According to PET-MAD-S 1.6 (machine-learned potential), MgIn₂HfN₄ (space group P2/m) has a shear modulus (VRH average) of 118.7 GPa, a Hill-averaged Young's modulus of 296.7 GPa, a Poisson's ratio (Voigt–Reuss–Hill average) of 0.250, a polycrystalline longitudinal elastic wave velocity v_l of 6.430 km/s, a shear sound speed (polycrystalline) of 3.712 km/s and a Θ_D (elastic) of 539.3 K.
At the MACE-MPA-0 (machine-learned potential) level, MnFePtNi₅ (space group Amm2) shows a shear modulus (VRH average) of 99.10 GPa, a Hill-averaged Young's modulus of 255.7 GPa, a Poisson's ratio (Voigt–Reuss–Hill average) of 0.290, a polycrystalline longitudinal elastic wave velocity v_l of 5.683 km/s, a shear sound speed (polycrystalline) of 3.090 km/s and a Θ_D (elastic) of 448.4 K.
According to PET-OMat-S (machine-learned potential), TiSiC2 (space group P63mc) has a shear modulus (VRH average) of 75.07 GPa, a Hill-averaged Young's modulus of 196.8 GPa, an elastic tensor component C11 of 317.4 GPa, an elastic tensor component C12 of 109.2 GPa, an elastic tensor component C13 of 90.05 GPa and an elastic tensor component C33 of 343.9 GPa.
According to SevenNet-l3i5 (machine-learned potential), ordered Cu₂MgSi₀.₅Ge₀.₅S₄ (space group Amm2) has a shear modulus (VRH average) of 24.42 GPa, a Hill-averaged Young's modulus of 65.66 GPa, a Poisson's ratio (Voigt–Reuss–Hill average) of 0.344, a polycrystalline longitudinal elastic wave velocity v_l of 5.387 km/s, a shear sound speed (polycrystalline) of 2.624 km/s and a Θ_D (elastic) of 327.1 K.
At the PET-OMat-S+D3(BJ) (machine-learned potential) level, KRb3Li4Te4 (space group P-1) shows a shear modulus (VRH average) of 12.31 GPa, a Hill-averaged Young's modulus of 30.95 GPa, a maximum zone-centre phonon frequency ω_max of the modelled cell of 329.8 1/cm, an E − E(I4mm ordering) of -0.309 meV atom⁻¹, a Poisson's ratio (Voigt–Reuss–Hill average) of 0.257 and a polycrystalline longitudinal elastic wave velocity v_l of 3.142 km/s.
According to DFT (PBEsol), ordered Li₀.₅Na₀.₅BiTe₂ (space group P2/m) has a shear modulus (VRH average) of 18.20 GPa, a Hill-averaged Young's modulus of 45.72 GPa, a Poisson's ratio (Voigt–Reuss–Hill average) of 0.256, a polycrystalline longitudinal elastic wave velocity v_l of 2.912 km/s and a shear sound speed (polycrystalline) of 1.667 km/s.
According to DFT (PBEsol), Cd₂SnO₄ (space group Pbam) has a shear modulus (VRH average) of 47.98 GPa, a Hill-averaged Young's modulus of 130.0 GPa, a Poisson's ratio (Voigt–Reuss–Hill average) of 0.355, a polycrystalline longitudinal elastic wave velocity v_l of 5.305 km/s and a shear sound speed (polycrystalline) of 2.515 km/s.
At the PET-OMat-S (machine-learned potential) level, MnFe₃PtNi₃ (space group Imm2) shows a shear modulus (VRH average) of 77.72 GPa, a Hill-averaged Young's modulus of 196.9 GPa, a Poisson's ratio (Voigt–Reuss–Hill average) of 0.266, a polycrystalline longitudinal elastic wave velocity v_l of 4.874 km/s, a shear sound speed (polycrystalline) of 2.750 km/s and a Θ_D (elastic) of 397.9 K.
At the MACE-MPA-0 (machine-learned potential) level, inverse Heusler Mn₂CoSi shows a shear modulus (VRH average) of 109.9 GPa, a Hill-averaged Young's modulus of 271.5 GPa, an elastic tensor component C11 of 261.2 GPa, an elastic tensor component C12 of 125.9 GPa, an elastic tensor component C44 of 152.1 GPa and a Poisson's ratio (Voigt–Reuss–Hill average) of 0.235.
According to MACE-MPA-0 (machine-learned potential), La₂Ni₄InSi₃ (space group P-4m2) has a shear modulus (VRH average) of 40.32 GPa, a Hill-averaged Young's modulus of 106.4 GPa, an elastic tensor component C11 of 155.7 GPa, an elastic tensor component C12 of 49.25 GPa, an elastic tensor component C13 of 83.53 GPa and an elastic tensor component C33 of 145.4 GPa.
According to PET-OMat-S (machine-learned potential), FeCo₅Al₄ (space group P4/mmm) has a shear modulus (VRH average) of 99.34 GPa, a Hill-averaged Young's modulus of 250.0 GPa, an elastic tensor component C11 of 256.4 GPa, an elastic tensor component C12 of 129.8 GPa, an elastic tensor component C13 of 132.2 GPa and an elastic tensor component C33 of 251.5 GPa.
At the DFT (PBEsol) level, Tl₃Bi₃Te₅Se (space group Cm) shows a shear modulus (VRH average) of 15.42 GPa, a Hill-averaged Young's modulus of 40.16 GPa, a Poisson's ratio (Voigt–Reuss–Hill average) of 0.302, a polycrystalline longitudinal elastic wave velocity v_l of 2.591 km/s and a shear sound speed (polycrystalline) of 1.379 km/s.
In experiments on Co (Fm-3m), the Young's modulus is 199.7 GPa (β (fcc), 298 K), the C11 is 225 GPa (298 K), the C12 is 160 GPa (298 K), the C44 is 92 GPa (298 K) and the Poisson's ratio is 0.337 (β (fcc), 298 K). In experiments on Co (P63/mmc), the shear modulus is 76.3 GPa. According to MEAM (force field), beta-Co has a shear modulus (VRH average) of 88.34 GPa, a Hill-averaged Young's modulus of 230.2 GPa, an elastic tensor component C11 of 279.3 GPa, an elastic tensor component C12 of 152.3 GPa, an elastic tensor component C44 of 110.2 GPa and a Poisson's ratio (Voigt–Reuss–Hill average) of 0.303.
At the MACE-MPA-0 (machine-learned potential) level, Co₄Ga₃Ge (space group R-3m) shows a shear modulus (VRH average) of 64.23 GPa, a Hill-averaged Young's modulus of 172.2 GPa, an elastic tensor component C11 of 283.5 GPa, an elastic tensor component C12 of 139.6 GPa, an elastic tensor component C13 of 119.6 GPa and an elastic tensor component C33 of 299.0 GPa.
At the PET-MAD-S 1.6 (machine-learned potential) level, In₂Au₄SbBi (space group Cmme) shows a shear modulus (VRH average) of 10.72 GPa, a Hill-averaged Young's modulus of 30.74 GPa, a maximum zone-centre phonon frequency ω_max of the modelled cell of 140.4 1/cm, an E − E(Fmmm ordering) of -0.335 meV atom⁻¹, a Poisson's ratio (Voigt–Reuss–Hill average) of 0.434 and a polycrystalline longitudinal elastic wave velocity v_l of 2.779 km/s.
According to DFT (PBEsol), Cs2CdF4 (space group I4/mmm) (on the lattice of Cs2MnF4) has a shear modulus (VRH average) of 15.47 GPa, a Hill-averaged Young's modulus of 42.64 GPa, an elastic tensor component C11 of 109.8 GPa, an elastic tensor component C12 of 37.70 GPa, an elastic tensor component C13 of 35.88 GPa and an elastic tensor component C33 of 87.67 GPa.
According to r2SCAN meta-GGA, GaAl4N5 (space group Imm2) (on the lattice of InAl4N5) has a shear modulus (VRH average) of 123.8 GPa, a Hill-averaged Young's modulus of 295.9 GPa, a Poisson's ratio (Voigt–Reuss–Hill average) of 0.195, a polycrystalline longitudinal elastic wave velocity v_l of 9.473 km/s and a shear sound speed (polycrystalline) of 5.830 km/s.
At the PET-OMat-S (machine-learned potential) level, Y2Mn3FeSi4 (space group P-4m2) shows a shear modulus (VRH average) of 70.87 GPa, a Hill-averaged Young's modulus of 179.3 GPa, an elastic tensor component C11 of 194.7 GPa, an elastic tensor component C12 of 94.39 GPa, an elastic tensor component C13 of 91.57 GPa and an elastic tensor component C33 of 199.2 GPa.
According to EAM (force field), TaPt₂Al₅ (space group I4/mmm) (remark: doubtful: it relaxed to a cell whose proportions differ from the given one's by over 8%) has a shear modulus (VRH average) of 27.35 GPa, a Hill-averaged Young's modulus of 76.09 GPa, an elastic tensor component C11 of 181.0 GPa, an elastic tensor component C12 of 163.3 GPa, an elastic tensor component C13 of 114.1 GPa and an elastic tensor component C33 of 99.72 GPa.
According to PET-OMat-S (machine-learned potential), Ag₇Zn₃ (space group C2/m) has a shear modulus (VRH average) of 19.40 GPa, a Hill-averaged Young's modulus of 54.09 GPa, a Poisson's ratio (Voigt–Reuss–Hill average) of 0.394, a polycrystalline longitudinal elastic wave velocity v_l of 3.446 km/s, a shear sound speed (polycrystalline) of 1.442 km/s and a Θ_D (elastic) of 189.1 K.
According to SevenNet-0 (machine-learned potential), TiMo₅Ge₂ (space group P-4m2) has a shear modulus (VRH average) of 75.93 GPa, a Hill-averaged Young's modulus of 204.7 GPa, an elastic tensor component C11 of 385.8 GPa, an elastic tensor component C12 of 140.1 GPa, an elastic tensor component C13 of 147.4 GPa and an elastic tensor component C33 of 378.6 GPa.
At the PET-OMAD-S (machine-learned potential) level, In4Bi3PS4 (space group Cm) shows a shear modulus (VRH average) of 14.62 GPa, a Hill-averaged Young's modulus of 37.28 GPa, a Poisson's ratio (Voigt–Reuss–Hill average) of 0.275, a polycrystalline longitudinal elastic wave velocity v_l of 2.711 km/s, a shear sound speed (polycrystalline) of 1.510 km/s and a Θ_D (elastic) of 167.1 K.
At the MACE-MPA-0+D3(BJ) (machine-learned potential) level, BaPbHgO₂Cl₂ (space group Cm) shows a shear modulus (VRH average) of 14.52 GPa, a Hill-averaged Young's modulus of 38.40 GPa, a Poisson's ratio (Voigt–Reuss–Hill average) of 0.323, a polycrystalline longitudinal elastic wave velocity v_l of 2.926 km/s, a shear sound speed (polycrystalline) of 1.498 km/s and a Θ_D (elastic) of 173.8 K.
According to PET-MAD-S 1.6 (machine-learned potential), Ba₂Sc₂O₅ (space group P4/mmm) (pressurized to 20 GPa) has a shear modulus (VRH average) of 71.55 GPa, a Hill-averaged Young's modulus of 190.8 GPa, an elastic tensor component C11 of 300.2 GPa, an elastic tensor component C12 of 205.0 GPa, an elastic tensor component C13 of 129.3 GPa and an elastic tensor component C33 of 232.2 GPa.